At the r2SCAN level, GeCu2O4 in C2/c (under uniaxial strain of +2.4% in the [100] direction, other dimensions fixed) shows a largest spin moment on one atom of 0.684 μB, an energy relative to the unstrained cell of 6.658 meV/atom and a uniaxial stress, positive in tension of 8.110 GPa. In the lab, unstrained GeCu2O4 (I41/amd) shows an ordered moment of 0.89 μB (for Cu, 2 K, neutron powder diffraction).
At the SevenNet-l3i5+D3(BJ) (machine-learned potential) level, LaHfNbO6 in P-31c (remark: without LO-TO splitting) shows a top optical phonon of 695 cm⁻¹.
At the PBEsol level, Cs2MgCdAsP in I2_12_12_1 shows an energy of formation of -0.55 eV per atom.
At the PBEsol+DMFT level, shandite-type Rh3In2S2 shows a largest lasting moment of a d shell in the paramagnet of 0.061 μB, a largest instantaneous moment of a d shell of 1.191 μB and a mass enhancement of the quasiparticles of 1.091.
At the r2SCAN level, BaCdAu2Zn in F222 shows a volume of 24.4 Å³ per atom.
According to r2SCAN-L, Cr2MoFe in Fm-3m (in the unit cell of V2MoFe) has a net moment of 0.58 μB per atom.
According to PET-OMat-S (machine-learned potential), Au2TiAl in Fm-3m (in the unit cell of Zr2TiAl) has a lowest optical phonon at the zone centre (negative if imaginary) of 44.00 cm⁻¹.
According to PBEsol, MgZn4S3Te2 in I-4m2 has a hole mass (harmonic mean over directions) of 0.604 m_e, a shear modulus (Hill average) of 21.79 GPa, a Young's modulus (Hill average) of 58.38 GPa, an elastic constant C11 of 104.4 GPa and an elastic constant C12 of 28.49 GPa.
According to SCAN, bcc vanadium (starting from a body-centered cubic lattice) has a density of states within about 0.2 eV of the Fermi level of 1.728 states/eV per atom and a mean Fermi velocity of 4.084 10⁵ m/s.
At the LDA level, Pt3Se8 in R-3 shows an energy of formation of -0.26 eV per atom.
According to WC, MnWV4 in I-4m2 has a density of states within about 0.4 eV of the Fermi level of 0.921 states/eV per atom, a spin polarisation near the Fermi level of 37.43 % and a largest spin moment on one atom of 2.729 μB.
At the PBEsol level, Hf2CrN in Immm shows a net moment of 0.08 μB per atom.
According to PET-MAD-S 1.6 (machine-learned potential), Y2Ag2Te3Se in Cm has a shear modulus (Hill average) of 22.50 GPa, a Young's modulus (Hill average) of 57.98 GPa, a highest zone-centre vibration of the computed cell of 181.7 cm⁻¹, an energy of mixing from YAgSe2 and YAgTe2 in the P-421m structure of 4.741 meV/atom, a Poisson's ratio (Hill average) of 0.289 and a longitudinal speed of sound in a polycrystal of 3.482 km/s.
At the PET-OMAD-S (machine-learned potential) level, HfTeH2 in R3m shows an elastic constant C44 of 58.47 GPa, a Poisson's ratio (Hill average) of 0.171, a longitudinal speed of sound in a polycrystal of 4.474 km/s, a transverse speed of sound in a polycrystal of 2.818 km/s and an elastic Debye temperature of 390.2 K.
According to PBEsol, Mg5Zn2O7 in I4/mmm (under 2.5 GPa pressure) has a volume of 9.3 Å³ per atom.
At the PET-OMat-S (machine-learned potential) level, LaPrSc2Pt4Zn2 in C222 shows a bulk modulus of 99 GPa.
According to r2SCAN, TiV4W in F-43m (-2% equibiaxial strain in (001)) has a density of 8.576 g/cm³, a mean distance to the nearest neighbour of 2.565 Å, a shortest distance from Ti to its first shell of neighbours of 2.859 Å, a longest distance from Ti to its first shell of neighbours of 3.015 Å and a strain normal to the (001) plane of 2.431 %.
According to HSE06, Ba2ZrSnO6 in I4/m has a theoretical smallest direct gap of 5.978 eV. As measured, BaZr0.5Sn0.5O3 (alloy, Pm-3m) has a band gap of 4.2 eV (UV-vis diffuse reflectance at room temperature).
At the PBEsol level, MgAg2GeS4 in I-4 shows a hole mass (harmonic mean over directions) of 0.586 m_e, a shear modulus (Hill average) of 17.14 GPa, a Young's modulus (Hill average) of 47.26 GPa, an elastic constant C11 of 79.03 GPa and an elastic constant C12 of 58.13 GPa.
At the PBEsol level, HfZr3Ta2N6 in C2 shows a density of states within about 0.4 eV of the Fermi level of 0.354 states/eV per atom and a highest zone-centre vibration of the computed cell of 578.0 cm⁻¹.
At the PBEsol level, Sr3AsP in Pmmn (remark: without LO-TO splitting) shows a top optical phonon of 224 cm⁻¹.
According to HSE06, YGe3 in Cmcm (under uniaxial strain of +2% in the [010] direction, other dimensions fixed) has a density of states within about 0.2 eV of the Fermi level of 0.250 states/eV per atom, an energy relative to the unstrained cell of 3.580 meV/atom and a uniaxial stress, positive in tension of 2.804 GPa.
At the PBEsol level, silver aluminium selenide (AgAlSe2) in P-4m2 shows a lowest optical phonon at the zone centre (negative if imaginary) of 45.94 cm⁻¹ and a lattice thermal conductivity along the c axis at 300 K of 1.169 W/(m K).
At the optB88-vdW level, CaAgGeSi2 in I4mm shows a density of states within about 0.2 eV of the Fermi level of 0.241 states/eV per atom.
According to LAK, Au7Sn in Fm-3m has a density of states within about 0.2 eV of the Fermi level of 0.292 states/eV per atom.
At the PBEsol level, Pb3Ge5 in Amm2 shows a bulk modulus of 46 GPa.
According to HSE06, RbScO2 in P6_3/mmc (under 3 GPa pressure) has a lowest optical phonon at the zone centre (negative if imaginary) of 72.16 cm⁻¹.
According to PBEsol, TiMoInC in P-6m2 (remark: without LO-TO splitting) has a top optical phonon of 680 cm⁻¹.
At the HSE06 level, Hf2Al in I4/mmm shows a lowest optical phonon at the zone centre (negative if imaginary) of 132.4 cm⁻¹.
According to r2SCAN, MnCo2Ge in Fm-3m (under 10 GPa pressure) (remark: without LO-TO splitting) has a top optical phonon of 305 cm⁻¹.
At the rVV10 level, ZrSeTe in C2/m (remark: without LO-TO splitting) shows a top optical phonon of 222 cm⁻¹.
At the PET-OMAD-S (machine-learned potential) level, Ca4O3F2 in C2/m shows a bulk modulus of 81 GPa.